| formula | space group | system | theory | remark | result | experimental value |
|---|---|---|---|---|---|---|
| TlPtBiO6 | P312 | biaxial ε∥ = +1.6%, (10-10) plane | LDA | - | D(E) averaged from about 0.2 eV below to about 0.2 eV above EF 0.207 states/eV per atom | - |
| TiCu2Al4 | R-3m | lattice parameters set to TiPt2Al4 values | r2SCAN | - | average nearest-neighbor distance 2.556 Å; mean Cu-site bond distance (CN = 11) 2.727 Å | - |
| D03 Fe3Ge | - | ferromagnetic | PBEsol+SOC | - | net magnetic moment μ 1.29 μ_B/atom | Fe3Ge (Fm-3m): saturation moment per atom = 1.323 μB (saturation magnetisation) |
| C4H9Cl2F3O3PTeSb | P21/c | - | r2SCAN+D3(BJ) | - | V/N 13.0 Å3/atom | - |
| MgCdPt3Si | R3m | - | LDA | - | calculated electronic band gap 0.00 eV | - |
| Rb2CdSnTe4 | I-42m | - | PBEsol | without LO-TO splitting | ω_max(Γ) 189 cm⁻¹ | - |
| Zr3Pd5 | P4/mmm | - | r2SCAN | - | incompressibility 160 GPa | - |
| tetradecafluoropentacene (C22F14) | P21/c | - | LDA | - | directionally averaged hole effective mass (harmonic mean) 3.027 m_e | - |
| Ti3Mo5 | Cmmm | - | PBEsol | - | V/N 15.2 Å3/atom | - |
| CaNbVO6 | Cm | sheared by +4.5% between the [010] and [100] axes | r2SCAN+rVV10 | doubtful | directionally averaged hole effective mass (harmonic mean) 3.603 m_e | - |
| LaMn2Ge2N | Cmmm | - | r2SCAN | - | net magnetic moment μ 0.00 μ_B/atom | - |
| ordered Ta0.25Nb0.75N | Cm | - | r2SCAN | - | calculated electronic band gap 0.00 eV | - |
| Cr2Mn3Al | P4/mmm | - | SCAN | doubtful: it includes the strain energy of another functional's geometry | formation energy per atom -0.04 eV per atom | - |
| cuprous phosphide (Cu3P) | Pm-3m | - | PET-OMat-S (machine-learned potential) | doubtful: the cell is unstable against strain in DFT | second-order elastic constant C11 179.5 GPa; second-order elastic constant C12 8.59 GPa; second-order elastic constant C44 -3.11 GPa | - |
| Mn2Fe3Al4 | P-3m1 | at 8 gigapascals | HSE06 | doubtful | calculated electronic band gap 0.00 eV | - |
| Co4PtPd2Ni3 | P4mm | - | EAM (force field) | - | lowest zone-center optical phonon frequency (negative if imaginary) 51.29 cm⁻¹ | - |
| Ni5SnP | P4/mmm | - | PBEsol | - | formation energy per atom -0.42 eV per atom | - |
| V6NiP | P-3 | - | PBEsol | - | polycrystalline longitudinal sound velocity 7.347 km s⁻¹; aggregate shear-wave velocity VS 4.003 km s⁻¹; Debye temperature derived from elastic moduli 578.8 K | - |
| Re2GaC | P63/mmc | at 10 gigapascals | r2SCAN | - | cell length a 2.830 Å; c-axis length 13.92 Å; ρ_calc 15.62 g cm⁻³; average nearest-neighbor distance 2.266 Å; shortest Ga–neighbor distance in the first coordination shell 2.670 Å; maximum distance from Ga to its first-shell neighbors 2.830 Å | - |
| BaPbAu2As2 | P-3m1 | - | r2SCAN | - | D(E) averaged from about 0.2 eV below to about 0.2 eV above EF 0.138 states/eV per atom | - |
| MnHg3Se4 | P-43m | spins ferromagnetic | HSE06 | doubtful | calculated electronic band gap 0.26 eV | - |
| C8H12 | C2/c | - | LDA | doubtful | directionally averaged hole effective mass (harmonic mean) 4.828 m_e | - |
| ordered Ta2.5Nb1.5N3 | C2/m | - | PBEsol | - | Debye temperature derived from elastic moduli 509.9 K | - |
| Ta2HfS2Se4 | P3m1 | at 3 gigapascals | rev-vdW-DF2 | - | V/N 21.2 Å3/atom | - |